compound & symmetry & case & method & remark & result & lab value \\
\hline
ScPb2TaO6 & Amm2 & - & PBE & - & longest Sc–neighbour distance in the first coordination sphere 2.166 Å & - \\
wurtzite MgO & - & - & PBE+D3(BJ)-ATM & - & electron effective mass 0.34 m₀ & - \\
TiWTe8 & P422 & - & MACE-MPA-0 (machine-learned potential) & without LO-TO splitting & highest-frequency Γ mode without LO–TO splitting 189 1/cm & - \\
Sb2S2Te & I4/mmm & at 2 GPa & PBE & doubtful & mean density of states in a window of roughly ±0.2 eV centred on E_F 0.130 states/eV per atom & - \\
Nb3MoS8 & Pmm2 & -1% uniaxial strain along [001] & GFN1-xTB (tight binding) & doubtful: it relaxed to a cell whose proportions differ from the given one's by over 8% & calculated energy band gap 0.00 eV & - \\
ordered Ni3Ga0.5Al0.5 & P4/mmm & +3% biaxial strain in the (001) plane, other dimensions held & PET-OMat-S (machine-learned potential) & - & strain energy per atom 22.89 meV per atom; avg. in-plane stress (+ = tension) 10.08 GPa & - \\
Fe2CoNi & P4/mmm & -2.25% uniaxial strain along [100] & rev-vdW-DF2 & - & calculated energy band gap 0.00 eV & - \\
HfTi3O8 & C222 & at 16 GPa & RPBE & doubtful & m_h* (harmonic average over directions) 2.049 m₀ & - \\
Sr2SnTiO6 & Fm-3m & - & PBEsol & - & cell length a 7.961 Å; crystal density 5.764 g/cc; ⟨d_NN⟩ 2.126 Å; shortest Sr–neighbor distance in the first coordination shell 2.815 Å; longest Sr–neighbour distance in the first coordination sphere 2.815 Å & - \\
3R-MoSSe & R3m & +1% biaxial strain in the (0001) plane & PBE+D3(BJ) & - & average volume per atom 18.6 Å³/atom & - \\
TiGeO4 & Cmmm & - & GW (G0W0@PBE) & - & calculated minimum direct energy gap 2.883 eV & - \\
CoNi3Si8 & Pm-3m & - & PBEsol & - & cell length a 5.367 Å; crystal density 4.937 g/cc; ⟨d_NN⟩ 2.313 Å & - \\
Mn7Zn5B3 & Pmma & - & PBE & - & average volume per atom 11.4 Å³/atom & - \\
ordered Ga0.8In0.2N & Immm & - & PET-OMat-S (machine-learned potential) & - & G_VRH 106.4 GPa; E_VRH 267.9 GPa; Poisson's ratio ν_H in the Hill approximation 0.259; aggregate compressional wave velocity V_P 6.673 km s⁻¹; transverse wave speed c_T in a polycrystalline solid 3.806 km s⁻¹; Debye temperature from elastic constants 575.4 K & - \\
SnPI & Cm & +2.25% shear strain between [010] and [001] & HSE06@PBE & - & calculated minimum direct energy gap 1.078 eV & - \\
ordered Sn0.625Ge0.375O & Cm & at 0.5 GPa & rev-vdW-DF2 & - & average volume per atom 16.5 Å³/atom & - \\
Rb2Pd3S4 & Fddd & - & LAK & doubtful: it includes the strain energy of another functional's geometry & ΔH_f -0.91 eV/atom & - \\
Ti & P6/mmm & - & PBEsol & - & mean carrier speed at the Fermi energy 2.353 10⁵ m/s & - \\
B1 LaAs & - & at 3 GPa & PBEsol & - & cell length a 6.034 Å; crystal density 6.464 g/cc; ⟨d_NN⟩ 3.017 Å; shortest La–neighbor distance in the first coordination shell 3.017 Å; longest La–neighbour distance in the first coordination sphere 3.017 Å; dilatation ΔV/V -3.798 % & LaAs (rock salt, Fm-3m) at ambient pressure: a = 6.14 Å \\
Ru2Pt & P-62m & - & vdW-DF & doubtful: it includes the strain energy of another functional's geometry & ΔH_f 0.14 eV/atom & - \\
alpha-NiS & - & +1.2% biaxial strain in the (0001) plane & PBE & without LO-TO splitting & highest-frequency Γ mode without LO–TO splitting 269 1/cm & unstrained NiS (R3m): highest zone-centre phonon = 370 cm⁻¹ (Raman) \\
NbSSe & - & sheet, on the lattice of MoSSe & PBEsol & - & mean density of states in a window of roughly ±0.2 eV centred on E_F 0.933 states/eV per atom & - \\
SnSi5C6 & P3m1 & -1.5% biaxial strain in the (0001) plane & PBE & - & lattice strain Δd/d_0 of the (0001) planes 0.348 % & - \\
AuAgIn6 & R-3m & - & PBE & - & crystal density 7.896 g/cc; ⟨d_NN⟩ 2.969 Å; cell length a 4.681 Å; c 33.04 Å; ⟨d⟩ from the In site to its 6 NNs 3.093 Å & - \\
pyrochlore Cd2Sb2O7 & - & - & MACE-MPA-0 (machine-learned potential) & - & ΔH_f -1.51 eV/atom & - \\
RbInS2 & I-42d & at 3 GPa & PBEsol & - & cell length a 7.299 Å; c 7.935 Å; crystal density 4.154 g/cc; ⟨d_NN⟩ 2.617 Å; shortest In–neighbor distance in the first coordination shell 2.438 Å; longest In–neighbour distance in the first coordination sphere 2.438 Å & - \\
MgCuF4 & Cmmm & - & revTPSS & - & calculated energy band gap 0.00 eV & - \\
LiCuCl2 & R-3m & at 9 GPa & LDA & - & electron effective mass 0.39 m₀ & - \\
PbZrO3 & P4mm & +3.6% biaxial strain in the (100) plane, other dimensions held & r2SCAN & - & calculated minimum direct energy gap 3.136 eV & - \\
Nb2VSi6 & C222 & - & PET-OMat-S (machine-learned potential) & - & average volume per atom 14.2 Å³/atom & - \\
Co3PtSi4 & R3 & +1.2% shear strain between [0001] and [1-100] & r2SCAN & - & mean density of states in a window of roughly ±0.2 eV centred on E_F 0.415 states/eV per atom & - \\
In2AlN3 & P-3m1 & at 4 GPa & PBE & doubtful & mean electronic dielectric constant ε_∞ 8.366; mean long-wavelength refractive index 2.892 & - \\